DFT results

RuSrBaO4 [I4mm, no. 107] (under biaxial strain of -3% in the (001) plane) was studied in LAK, where its electronic density of states near the Fermi level (within about 0.2 eV) equals 0.424 states/eV per atom.
NiCoGeSi [Pmn2_1, no. 31] (under biaxial strain of -2.4% in the (001) plane) was studied in PET-OMat-S (machine-learned potential), where its atomic volume equals 12.4 A^3/atom.
Mg4CdTe5 [R3m] was studied in MACE-MPA-0 (machine-learned potential), where its bulk elastic modulus equals 34 GPa.
Sc2In3GaN6 [Cm] was studied in PET-OMat-S (machine-learned potential), where its bulk elastic modulus equals 158 GPa.
Within DFT-PBEsol, a sheet of Re2VS4Se2 is found to have an electronic density of states near the Fermi level (within about 0.2 eV) of 0.406 states/eV per atom.
A two-dimensional crystal of Pb2SSe (under an in-plane biaxial strain of +1%) was studied in PET-MAD-S 1.6 (machine-learned potential), where its strain energy per atom equals 1.890 meV atom⁻¹ and its average in-plane stress (tensile positive) equals 0.636 N/m.
Al2Co2Ti3 [C2/m, no. 12] (under biaxial strain of +1.5% in the (001) plane) was studied in DFT-PBEsol, where its length of lattice vector a equals 10.54 Å, its unit-cell edge length b equals 2.937 Å, its length of lattice vector c equals 6.506 Å, its ρ_calc equals 5.374 g cm⁻³, its mean nearest-neighbour distance equals 2.527 Å and its smallest first-neighbour distance of aluminum equals 2.485 Å.
Cs2NaNiF6 [Fm-3m] was studied in DFT-PBEsol, where its electronic density of states near the Fermi level (within about 0.2 eV) equals 0.493 states/eV per atom, its DOS spin polarization near E_F equals 99.99 % and its largest local magnetic moment (spin contribution) equals 0.804 Bohr magnetons.
Within PBE+D3(BJ), MoW2S5Se [Cm, no. 8] (+1% [010] uniaxial strain) is found to have a length of lattice vector a of 12.30 Å, a unit-cell edge length b of 3.210 Å, a length of lattice vector c of 9.538 Å, a ρ_calc of 7.258 g cm⁻³, a mean nearest-neighbour distance of 2.414 Å and a smallest first-neighbour distance of tungsten of 2.390 Å.
Within DFT (LDA), a two-dimensional crystal of Al2TeSe (under an in-plane biaxial strain of +2%) is found to have an ionization energy of 5.64 eV.
As measured, NiSi2 (Fm-3m) has a volume of 13.17 Å³/atom (diffraction). Within DFT (LDA), NiSi2 [I4/mcm] is found to have an atomic volume of 11.9 A^3/atom.
K4SbTaO6 [P3, no. 143] (-4.5% axial strain along [0001] at fixed cross-section) was studied in DFT-PBE, where its strain energy per atom equals 13.96 meV atom⁻¹ and its uniaxial stress (tension positive) equals -5.935 GPa.
Al2ScLuO6 [P2_1/c, no. 14] was studied in DFT-PBEsol, where its lowest optical-branch frequency at the BZ center (negative for an imaginary mode) equals -113.5 cm-1.
Within SCAN, LiBiO3 (lithium bismuthate) [R-3c, no. 167] is found to have an electron effective mass m* of 0.56 m_e.
AlBP2 [P3m1] was studied in PBE+D3, where its formation enthalpy equals -0.29 eV atom⁻¹.
HfSSe [P3m1, no. 156] (under biaxial strain of -3.6% in the (0001) plane) was studied in MACE-MPA-0+D3(BJ) (machine-learned potential), where its strain energy per atom equals 30.27 meV atom⁻¹ and its mean in-plane stress σ_∥ (positive = tensile) equals -6.295 GPa.